Computed values

ordered Cd$_{0.5}$Zn$_{0.5}$Se in P3m1, #156, under biaxial strain of +1% in the (0001) plane / WC / lowest ω$_{opt}$(Γ) (< 0 if imaginary) 29.76 cm^-1
Pd$_{4}$GeTi in P$\bar{6}$m2, #187 / PBE+rVV10L (remark: doubtful: it includes the strain energy of another functional's geometry) / E$_{form}$ -0.45 eV/atom
Ta$_{2}$VN$_{3}$ in P$\bar{6}$, #174 / LDA / E$_{form}$ -1.46 eV/atom
Ba2ZnWO6 in Fm-3m, +2.4% uniaxial strain along [110] / PBEsol / mean atomic volume 13.4 Å^3/atom; vs measured: unstrained Ba2ZnWO6 (Fm-3m): volume 13.37 Å³/atom (diffraction)
ordered In$_{0.25}$Ga$_{0.75}$Se$_{0.625}$S$_{0.375}$ in P3m1, #156, under biaxial strain of -1.5% in the (0001) plane / PBE+D3(BJ) / elastic strain energy 4.192 meV per atom / average in-plane stress (tensile positive) -1.742 GPa
ordered GaTe$_{0.25}$Se$_{0.75}$ in P3m1, #156 / PET-MAD-S 1.6+D3(BJ) (machine-learned potential) / mean atomic volume 25.8 Å^3/atom
CuCoNi$_{2}$Al$_{4}$ in Pmmm, #47 / PBEsol / average DOS within approximately ±0.2 eV of the Fermi level 0.462 states/eV per atom
AuNiO$_{2}$ in P6$_{3}$/mmc, #194, +3% axial strain in the [1$\bar{1}$00] direction / PBEsol / mean atomic volume 11.3 Å^3/atom
B2 LaAg / PBE / average DOS within approximately ±0.2 eV of the Fermi level 1.083 states/eV per atom / mean carrier speed at the Fermi energy 4.472 10⁵ m/s / Voigt–Reuss–Hill shear modulus 12.62 GPa / polycrystalline Young's modulus (Hill) 34.94 GPa / elastic constant C$_{11}$ 57.64 GPa / elastic constant C$_{12}$ 47.06 GPa; vs measured: C11 60.3 GPa (270 K, elastic constant measurement), C12 43.2 GPa (270 K, elastic constant measurement)
cerium hexaboride (CeB$_{6}$) in Pm$\bar{3}$m, #221, +1% axial strain in the [111] direction / PBE (remark: doubtful) / average DOS within approximately ±0.2 eV of the Fermi level 0.758 states/eV per atom / spin polarization ratio near the Fermi energy 68.74 %
silica (SiO$_{2}$) in Fd$\bar{3}$m, #227, +1.2% axial strain in the [001] direction / PBE+D3(BJ) / effective mass of electrons 1.07 m0; vs measured: SiO2 (amorphous): electron mass 0.5 m_e (film, tunnelling effective mass, thermally grown thin oxide, Fowler-Nordheim tunnelling)
Ni$_{3}$Sn in Pmmn, #59 / SevenNet-l3i5 (machine-learned potential) / mean atomic volume 12.9 Å^3/atom; vs measured: Ni3Sn (Fm-3m): volume 13.37 Å³/atom (diffraction)